{"formula": "GeSe", "case": "ultrathin sheet, uniaxial strain of -1% in the sheet plane, transverse to the shortest primitive vector", "xc": "HSE06 hybrid DFT", "calculated energy gap [eV]": 1.21}
{"formula": "GaAl₃N₄", "sg": "No. 156", "xc": "DFT (PBEsol)", "volume [Å³ per atom]": 10.9}
{"formula": "VReIr₆", "sg": "No. 187", "case": "-0.75% equibiaxial strain in (101̄0)", "xc": "DFT (PBE)", "c lattice constant [Å]": 4.344, "calculated density [g/cm³]": 20.39, "mean nearest-neighbour distance [Å]": 2.683, "shortest V–neighbor distance in the first coordination shell [Å]": 2.682, "largest V–ligand distance in the first coordination shell [Å]": 2.754, "ε_zz (z normal to the (101̄0) plane) [%]": 0.502}
{"formula": "Sr₄As₂O", "sg": "No. 139", "case": "+3% strain along the [110] axis, no transverse cell relaxation", "xc": "DFT (PBEsol)", "remark": "doubtful", "static k value": 55.1}
{"formula": "Rb₂Te", "sg": "No. 194", "case": "external pressure of 3 GPa", "xc": "DFT-LDA", "lowest Γ-point phonon frequency excluding acoustic modes (imaginary reported as negative) [cm^-1]": 53.14}
{"formula": "NbMoN₂", "sg": "No. 164", "xc": "r2SCAN meta-GGA", "volume [Å³ per atom]": 10.4}
{"formula": "CdBr2", "sg": "R-3m", "case": "on the lattice of CdCl2", "xc": "PBE+D3(BJ)", "mean nearest-neighbour distance [Å]": 2.735, "mean distance d_avg of the 3 nearest atoms from the Br site [Å]": 2.735}
{"formula": "Ag₂InSn", "sg": "No. 156", "xc": "DFT (PBEsol)", "volume [Å³ per atom]": 21.0}
{"formula": "LiVNBr", "sg": "No. 187", "case": "in the LiVNCl lattice", "xc": "PBE+D3(BJ)", "magnetization M [Bohr magnetons per atom]": 0.10}
{"formula": "In8N5P3", "sg": "P3m1", "xc": "DFT (PBE)", "lattice constant a [Å]": 3.796, "c lattice constant [Å]": 24.93, "calculated density [g/cm³]": 5.773, "mean nearest-neighbour distance [Å]": 2.283, "shortest In–neighbor distance in the first coordination shell [Å]": 2.173, "largest In–ligand distance in the first coordination shell [Å]": 2.540}
{"formula": "sigma-Ta₂Al", "sg": "No. 136", "xc": "DFT (PBE)", "volume [Å³ per atom]": 17.2}
{"formula": "PdNiGe₂", "sg": "No. 31", "case": "+1% uniaxial strain parallel to [100]", "xc": "PET-MAD-S 1.6 (machine-learned potential)", "strain energy [meV/atom]": 0.318, "uniaxial stress (tension positive) [GPa]": 0.695}
{"formula": "NaZnAs", "sg": "No. 129", "case": "+0.75% equibiaxial strain in (001)", "xc": "r2SCAN meta-GGA", "lowest Γ-point phonon frequency excluding acoustic modes (imaginary reported as negative) [cm^-1]": 70.69}
{"formula": "WMo₃S₈", "sg": "No. 44", "case": "-1% equibiaxial strain in (010)", "xc": "MACE-MPA-0+D3(BJ) (machine-learned potential)", "strain energy [meV/atom]": 4.141, "average in-plane normal stress (+ tensile, − compressive) [GPa]": -3.795}
{"formula": "Sr2CuO2Br2", "sg": "I4/mmm", "xc": "DFT-LDA", "D(E) averaged from about 0.2 eV below to about 0.2 eV above E_F [states/eV per atom]": 0.141}
{"formula": "Cd₂ZnTe₃", "sg": "No. 119", "case": "-3% strain along the [001] axis, no transverse cell relaxation", "xc": "bond-order (force field)", "strain energy [meV/atom]": 5.396, "uniaxial stress (tension positive) [GPa]": -1.837}
{"formula": "beta-GaS", "sg": "No. 194", "xc": "PBE+D3(BJ)", "remark": "without LO-TO splitting", "highest optical phonon frequency at Γ [cm^-1]": 368, "expt.": "highest zone-centre phonon = 360 cm⁻¹ (hexagonal layered, 300 K, Raman spectroscopy)"}
{"formula": "SiSn", "sg": "No. 8", "case": "+2% biaxial (100) strain at constant perpendicular cell length", "xc": "DFT (PBEsol)", "mean nearest-neighbour distance [Å]": 2.509, "shortest Si–neighbor distance in the first coordination shell [Å]": 2.371, "largest Si–ligand distance in the first coordination shell [Å]": 2.745}
{"formula": "Sn2SiGeO8", "sg": "Pmmm", "case": "-0.5% biaxial strain in the (001) plane", "xc": "AM05", "volume [Å³ per atom]": 10.7}
{"formula": "InGaAl₂N₄", "sg": "No. 82", "case": "+2.4% uniaxial strain parallel to [100]", "xc": "GW (G0W0 from PBE)", "calculated energy gap [eV]": 3.38}
{"formula": "Co₄Al₁₃Si₄", "sg": "No. 216", "xc": "DFT (PBE)", "magnetization M [Bohr magnetons per atom]": 0.00}
{"formula": "Bi₅SbSe₆", "sg": "No. 156", "xc": "HSE06 hybrid DFT", "remark": "doubtful: the step to a band edge, which was taken from another method's bands, may not hold here", "calculated energy gap [eV]": 0.00}
{"formula": "SrBaF₄", "sg": "No. 123", "xc": "PET-MAD-S 1.6 (machine-learned potential)", "Voigt–Reuss–Hill shear modulus [GPa]": 32.25, "VRH-averaged elastic modulus E [GPa]": 83.14, "elastic constant C11 [GPa]": 106.4, "elastic constant C12 [GPa]": 42.05, "elastic constant C13 [GPa]": 45.29, "elastic constant C33 [GPa]": 114.1}
{"formula": "Sn₅Cd₃O₈", "sg": "No. 8", "case": "+1.2% equibiaxial strain in (001)", "xc": "rVV10", "calculated energy gap [eV]": 0.30}